InBNAs (P-6m2, hexagonal), at 0.5 GPa
functional: PBE+D3(BJ)
V/N: 18 Å^3/atom

RbAu3BrICl2 (P4/mmm, tetragonal)
functional: PET-OMat-S (machine-learned potential)
remark: doubtful: it relaxed to a cell whose proportions differ from the given one's by over 8%
V/N: 32 Å^3/atom

SrSi6N8 (Imm2, orthorhombic), -1.5% uniaxial strain along [001]
functional: PBEsol
V/N: 12 Å^3/atom
experiment: unstrained SrSi6N8 (Imm2): volume = 11.64 Å³/atom (diffraction)

NdFeNi4 (P-6m2, hexagonal), -1.2% uniaxial strain along [0001]
functional: PBEsol
V/N: 13 Å^3/atom

InAlN2 (P3m1, trigonal), -1.5% uniaxial strain along [0001]
functional: MACE-MPA-0 (machine-learned potential)
V/N: 13 Å^3/atom

W2Re2SSe7 (P3m1)
functional: r2SCAN+D3(BJ)
V/N: 20 Å^3/atom

wurtzite GaP (P6_3mc, hexagonal)
functional: PBEsol
V/N: 20 Å^3/atom
experiment: GaP (F-43m): volume = 20.24 Å³/atom (diffraction)

GeSb2Se4 (I-4m2)
functional: rev-vdW-DF2
V/N: 27 Å^3/atom

Sn2ZrTiO6 (P4mm, tetragonal), at 4 GPa
functional: PBEsol
V/N: 13 Å^3/atom

MnBi2Te4 (R-3m, rhombohedral), +3% uniaxial strain along [11-20]
functional: PET-OMat-S+D3(BJ) (machine-learned potential)
remark: not the ground state
V/N: 31 Å^3/atom
experiment: unstrained MnBi2Te4 (R-3m): volume = 31.69 Å³/atom (diffraction)

SrTiO3 (Amm2, orthorhombic)
functional: rigid-ion Morse (force field)
remark: doubtful
V/N: 12 Å^3/atom
experiment: SrTiO3 (Pm-3m): volume = 11.91 Å³/atom (diffraction)

HfZr2NbO8 (Pmm2, orthorhombic)
functional: MACE-MPA-0 (machine-learned potential)
V/N: 11 Å^3/atom

SnSi5C6 (P3m1, trigonal), at 6 GPa
functional: PBEsol
V/N: 11 Å^3/atom

HfGe2SiO8 (P3, trigonal), +2.4% biaxial strain in the (0001) plane
functional: CHGNet 0.3.0 (machine-learned potential)
V/N: 20 Å^3/atom

Mg2HfSnO6 (P4/mmm)
functional: PBEsol
V/N: 13 Å^3/atom

MgSnGe2N4 (Cm, monoclinic)
functional: PBEsol
V/N: 13 Å^3/atom